Simulation summary

Calculations on InBP2 [R3m] (+2.4% uniaxial strain along [1-100]) with PBEsol yield a DOS within ~0.2 eV of E_F of 0.084 states/eV per atom, an E_strained − E_unstrained of 2.671 meV/atom and an axial stress under uniaxial loading (tensile positive) of 2.104 GPa.

Calculations on Ti3S2Se3Te [P3m1] (+1.8% shear strain between [11-20] and [1-100]) with rVV10 yield a DOS within ~0.2 eV of E_F of 0.388 states/eV per atom, an E_strained − E_unstrained of 0.899 meV/atom and a shear stress component of 0.704 GPa.

With AM05, we obtain for tetragonal La-Cu-Zn-Ga compound LaCuZnGa2 [I-4m2, tetragonal] a DOS within ~0.2 eV of E_F of 0.385 states/eV per atom.

With PBEsol, we obtain for hexagonal strontium palladium antimonide SrPdSb [P-6m2, hexagonal] (+3% uniaxial strain parallel to [1-100]) a DOS within ~0.2 eV of E_F of 0.519 states/eV per atom, a mean Fermi velocity ⟨v_F⟩ of 5.725 10⁵ m/s, an E_strained − E_unstrained of 6.548 meV/atom and an axial stress under uniaxial loading (tensile positive) of 2.530 GPa.

Calculations on tetragonal Sr2Fe2OS2Cl2 [I4/mmm, tetragonal] (-1% uniaxial strain parallel to [001]) with PBEsol yield a DOS within ~0.2 eV of E_F of 0.444 states/eV per atom, a spin polarization P close to the Fermi level of -56.97 %, a largest local magnetic moment (spin contribution) of 3.344 Bohr magnetons, an E_strained − E_unstrained of 0.530 meV/atom and an axial stress under uniaxial loading (tensile positive) of -0.863 GPa.

Calculations on tetragonal strontium palladium copper germanide SrPdCuGe2 [I-4m2, tetragonal] (at 12 gigapascals) with SG4 yield a DOS within ~0.2 eV of E_F of 0.455 states/eV per atom.

Calculations on SnSi7 [P3m1] (-1.6% uniaxial strain along [1-100]) with GFN1-xTB (tight binding) yield a DOS within ~0.2 eV of E_F of 0.109 states/eV per atom, an E_strained − E_unstrained of 1.907 meV/atom and an axial stress under uniaxial loading (tensile positive) of -1.540 GPa.

Calculations on monoclinic Sn5GeSi3C [Cm, monoclinic] (at 0.5 gigapascals) with PBEsol yield a DOS within ~0.2 eV of E_F of 0.067 states/eV per atom.

Calculations on orthorhombic Nb-V-Fe compound NbVFe [Imma, orthorhombic] with PBEsol+SOC yield a DOS within ~0.2 eV of E_F of 1.301 states/eV per atom.

With r²SCAN, we obtain for cubic rhenium trioxide a DOS within ~0.2 eV of E_F of 0.209 states/eV per atom, a mean Fermi velocity ⟨v_F⟩ of 9.090 10⁵ m/s, an orientationally averaged unscreened plasma frequency of 5.878 eV and a direction-averaged ρλ of 12.93 10⁻¹⁶ Ω m². Experimentally, it has a plasma energy of 5.5 eV (by Drude analysis of optical data, on a bulk sample).

With PBEsol, we obtain for tetragonal Lu-Cu-In compound LuCuIn3 [I4mm, tetragonal] a DOS within ~0.2 eV of E_F of 0.251 states/eV per atom, a polycrystalline shear modulus in the Voigt-Reuss-Hill approximation of 32.07 GPa, a Young's modulus E in the Hill approximation of 83.72 GPa, an elastic stiffness coefficient c11 of 113.4 GPa, an elastic stiffness coefficient c12 of 58.14 GPa and an elastic stiffness coefficient c13 of 43.87 GPa.

Calculations on cubic Y-Al compound Y3Al [Pm-3m, cubic] with PBEsol yield a DOS within ~0.2 eV of E_F of 1.189 states/eV per atom, a mean Fermi velocity ⟨v_F⟩ of 3.044 10⁵ m/s, a polycrystalline shear modulus in the Voigt-Reuss-Hill approximation of 35.19 GPa, a Young's modulus E in the Hill approximation of 86.47 GPa, an elastic stiffness coefficient c11 of 90.15 GPa and an elastic stiffness coefficient c12 of 34.56 GPa.

With HSE06, we obtain for linzhiite (iron disilicide) a DOS within ~0.2 eV of E_F of 0.304 states/eV per atom and a mean Fermi velocity ⟨v_F⟩ of 3.025 10⁵ m/s.

With rMS-RPBEl, we obtain for TaRu3Co2 [P-6m2] a DOS within ~0.2 eV of E_F of 1.005 states/eV per atom, a spin polarization P close to the Fermi level of 13.44 % and a largest local magnetic moment (spin contribution) of 1.321 Bohr magnetons.

With MS-B86bl, we obtain for hexagonal hafnium nitride Hf3N [P6322, hexagonal] a DOS within ~0.2 eV of E_F of 0.384 states/eV per atom.

With GAM, we obtain for InAl [Cmcm] (remark: doubtful) a DOS within ~0.2 eV of E_F of 0.398 states/eV per atom.

With r²SCAN, we obtain for Au3In [Pmmn] (-0.75% biaxial strain in the (001) plane) a DOS within ~0.2 eV of E_F of 0.285 states/eV per atom, an E_strained − E_unstrained of 1.066 meV/atom and an average in-plane stress (tensile positive) of -1.287 GPa.

Calculations on tetragonal Ta-Ru-Cu compound TaRuCu2 [I4/mmm, tetragonal] with WC yield a DOS within ~0.2 eV of E_F of 0.396 states/eV per atom and a mean Fermi velocity ⟨v_F⟩ of 4.421 10⁵ m/s.

Calculations on orthorhombic molybdenum diphosphide [Cmc21, orthorhombic] (strained +4.5% in shear between [001] and [010]) with r2SCAN+D3(BJ)-ATM yield a DOS within ~0.2 eV of E_F of 0.161 states/eV per atom, an E_strained − E_unstrained of 14.79 meV/atom and a shear stress component of 7.191 GPa.

With r²SCAN, we obtain for trigonal GeSn6C [P3m1, trigonal] a DOS within ~0.2 eV of E_F of 0.303 states/eV per atom.

With r²SCAN, we obtain for Mo4Cu [I4/m] (on the lattice of Mo4Ag) a DOS within ~0.2 eV of E_F of 0.867 states/eV per atom, an orientationally averaged unscreened plasma frequency of 4.661 eV, an intraband plasma energy for polarisation parallel to the basal plane of 4.377 eV, an unscreened plasma frequency along c of 5.184 eV, a direction-averaged ρλ of 9.448 10⁻¹⁶ Ω m² and a (ρλ)_ab of 10.78 10⁻¹⁶ Ω m².

With SG4, we obtain for ZnSn4SeTe4 [I4mm] a DOS within ~0.2 eV of E_F of 0.174 states/eV per atom.

With r2SCAN+SOC, we obtain for tetragonal Mo-Rh-Pt-Al compound MoRhPt2Al4 [P4mm, tetragonal] a DOS within ~0.2 eV of E_F of 0.573 states/eV per atom.

Calculations on zinc-blende SnGe (+4.5% (001) biaxial strain, out-of-plane dimension fixed) with r²SCAN yield a DOS within ~0.2 eV of E_F of 0.050 states/eV per atom, an E_strained − E_unstrained of 40.91 meV/atom and an average in-plane stress (tensile positive) of 4.511 GPa.